With PBE, we obtain for Cr₃MoO₈ [Pm, monoclinic] a calculated density of 4.701 g/cm3, an average nearest-neighbour interatomic distance of 1.905 Å, an a of 4.854 Å, a lattice parameter b of 2.921 Å, a unit cell dimension c of 9.467 Å and a β angle of the conventional unit cell of 90.97 degrees.

With PBEsol, we obtain for cubic perovskite CsCaF3 [Pm-3m] a calculated density of 4.201 g/cm3, an average nearest-neighbour interatomic distance of 2.434 Å, an a of 4.497 Å and a ⟨dNN⟩ (Ca site, 6-fold coordination) of 2.248 Å. In experiments on CsCaF3 (Pm-3m), a = 4.522 Å (perovskite).

Calculations on H₂CoO₂ [P3̄m1, trigonal] (+0.8% biaxial strain in the (0001) plane) with rev-vdW-DF2 yield a spin polarization P close to the Fermi level of -99.88 %, a maximum local spin moment of 2.613 μ_B, a ΔE vs. the undeformed cell of 0.647 meV per atom and a mean biaxial stress (tension positive) of 1.280 GPa.

With r2SCAN, we obtain for AlInMgO₄ [R3m, rhombohedral] a hole effective mass (harmonic mean over directions) of 2.549 mₑ, a modulus of rigidity (Hill average) of 73.60 GPa, a Young's modulus E in the Hill approximation of 193.7 GPa, an elastic stiffness constant C11 of 270.6 GPa and an elastic stiffness constant C12 of 137.1 GPa.

With PBEsol, we obtain for Ti4GeSi7 [C2] (-3.6% uniaxial strain along [010], other dimensions held) a DOS near EF (about ±0.4 eV) of 0.349 states/eV per atom, a ΔE vs. the undeformed cell of 20.97 meV per atom and a uniaxial tensile stress (negative in compression) of -13.85 GPa.

With PBEsol, we obtain for Ga₃NPAs [P3m1, trigonal] an average volume per atom of 18 Å^3/atom.

Calculations on GeSi₂O₆ [C222, orthorhombic] (+1.6% biaxial strain in the (010) plane) with PBEsol+D3(BJ) (remark: doubtful) yield a hole effective mass (harmonic mean over directions) of 3.810 mₑ.

Calculations on δ3-MoN (+2.25% biaxial strain in the (0001) plane) with LDA yield an average volume per atom of 10 Å^3/atom. Experimentally, unstrained MoN (P63mc) has a volume of 10.01 Å³/atom (diffraction).

With rev-vdW-DF2, we obtain for ordered W₀.₅Mo₀.₅Se₀.₇₅Te₁.₂₅ [Pm, monoclinic] (+1% uniaxial strain along [010]) a DOS near EF (about ±0.4 eV) of 0.318 states/eV per atom, a ΔE vs. the undeformed cell of 0.962 meV per atom and a uniaxial tensile stress (negative in compression) of 0.970 GPa.

With bond-order (force field), we obtain for wurtzite CdSe (-1.2% biaxial strain in the (0001) plane) a minimum optical phonon frequency ω_min at the Γ point (imaginary modes negative) of 55.56 1/cm.

With PBE, we obtain for Hg₅CdTe₆ [C2, monoclinic] (+2% biaxial strain in the (001) plane) an average electron effective mass of 0.38 mₑ.

Calculations on Al₂CdS₄ [Fd3̄m, cubic] (on the lattice of CdAl2Se4) with PBE (remark: without LO-TO splitting) yield a maximum zone-center phonon frequency (no LO-TO splitting) of 327 1/cm. As measured, Al2CdS4 (I-4) has a highest zone-centre phonon of 447 cm⁻¹ (at room temperature, by Raman scattering, on a single crystal).

With PBEsol, we obtain for ordered In₀.₇₅Al₀.₂₅P₀.₂₅As₀.₇₅ [P3m1, trigonal] (remark: without LO-TO splitting) a maximum zone-center phonon frequency (no LO-TO splitting) of 410 1/cm.

With PBE, we obtain for ordered Cs₀.₅Rb₀.₅BaCl₃ [P4/mmm, tetragonal] (remark: doubtful) a hole effective mass (harmonic mean over directions) of 3.186 mₑ.

With PBE, we obtain for rhombohedral Sb [R3̄m, rhombohedral] (-1% biaxial strain in the (0001) plane) an a of 4.333 Å, a unit cell dimension c of 11.67 Å, a calculated density of 6.392 g/cm3, an average nearest-neighbour interatomic distance of 2.938 Å, a d_min(Sb–first shell) of 2.938 Å and a largest Sb–ligand distance in the first coordination shell of 2.938 Å. Experimentally, unstrained Sb (R-3m) has a density of 6.62 g/cm³ (as-cast). Experimentally, unstrained Sb (rhombohedral, R-3m) has a = 4.31, c = 11.25 Å.

Calculations on In4Te2SeS [P3m1] with PBE+D3(BJ) yield a modulus of rigidity (Hill average) of 11.82 GPa, a Young's modulus E in the Hill approximation of 30.59 GPa, an elastic stiffness constant C11 of 53.77 GPa, an elastic stiffness constant C12 of 15.65 GPa, an elastic stiffness constant C13 of 14.22 GPa and an elastic stiffness constant C33 of 33.47 GPa.

Calculations on γ-CuTi-type AgTi (at 6 GPa) with PET-OMat-S (machine-learned potential) yield an average volume per atom of 17 Å^3/atom. In experiments on AgTi (P4/mmm) at ambient pressure, the volume is 17.17 Å³/atom (diffraction).

Calculations on a sheet of GaTe (+0.75% biaxial strain in its plane) with HSE06@PBE yield a valence band maximum below the vacuum level of 5.6 eV.

With PET-OMat-S (machine-learned potential), we obtain for TaMoC2 [P-6m2] a heat of formation of -0.2 eV per atom.

Calculations on HfNb5N6 [C2/m] (-1.5% uniaxial strain along [100]) with SevenNet-0 (machine-learned potential) yield a ΔE vs. the undeformed cell of 1.678 meV per atom and a uniaxial tensile stress (negative in compression) of -3.270 GPa.

With RPBE, we obtain for VWSe₄ [P2₁/c, monoclinic] (spins alternating (001) planes) a DOS near EF (about ±0.4 eV) of 0.646 states/eV per atom and a maximum local spin moment of 0.997 μ_B.

Calculations on ordered Cd₀.₇₅Hg₀.₂₅S₀.₇₅Se₀.₂₅ [P3m1, trigonal] with HSE06 yield a calculated VBM–CBM gap of 1.3 eV.

With PET-OMat-S (machine-learned potential), we obtain for cuprite Cu₂O a minimum optical phonon frequency ω_min at the Γ point (imaginary modes negative) of 43.54 1/cm.

With rev-vdW-DF2, we obtain for Cu₃Sn₅O₈ [P4mm, tetragonal] (-1.5% biaxial strain in the (001) plane) an a of 3.777 Å, a unit cell dimension c of 18.25 Å, a calculated density of 5.817 g/cm3, an average nearest-neighbour interatomic distance of 2.102 Å, a d_min(O–first shell) of 1.930 Å and a largest O–ligand distance in the first coordination shell of 2.245 Å.

Calculations on Al₄Sr [I4/mmm, tetragonal] (-1.5% uniaxial strain along [001]) with PET-MAD-S 1.6 (machine-learned potential) yield a minimum optical phonon frequency ω_min at the Γ point (imaginary modes negative) of 87.54 1/cm.

Calculations on BN [P6̄m2, hexagonal] with rVV10 yield a heat of formation of 1.3 eV per atom. Measurements on BN (phase not stated) find a formation enthalpy of -254.4 kJ/mol (298 K).

Calculations on ordered CdSe₀.₅S₀.₅ [P4̄m2, tetragonal] (+2% uniaxial strain along [100]) with PBEsol yield an average electron effective mass of 0.08 mₑ.

With GW (G0W0 from LDA), we obtain for ZnTe a calculated VBM–CBM gap of 1.7 eV. When it is measured, the band gap is 2.39 eV (2 K).

Calculations on Sc₃InO₆ [Pm, monoclinic] with GLLB-SC (remark: doubtful) yield a hole effective mass (harmonic mean over directions) of 1.547 mₑ.

Calculations on ordered Cd₀.₂Mg₀.₈S₀.₈Te₀.₂ [R3m, rhombohedral] with PBE yield a heat of formation of -1.1 eV per atom.

With GFN1-xTB (tight binding), we obtain for Mo₃ZrS₈ [Pmm2, orthorhombic] (remark: doubtful: it relaxed to a cell whose proportions differ from the given one's by over 8%) an average volume per atom of 19 Å^3/atom.

Calculations on Mo2Al2Cu [I4mm] with PBEsol yield a DOS near EF (about ±0.2 eV) of 0.665 states/eV per atom.